According to DFT-r2SCAN, Al₃Sc₂YN₆ [C2/m] (+1% biaxial strain parallel to (001)) has a calculated VBM–CBM gap of 1.40 eV.

At the DFT-PBE level, rock-salt LiCl [Fm-3m] shows a calculated VBM–CBM gap of 6.26 eV. When it is measured, the optical gap is 8.6 eV (lowest absorption peak).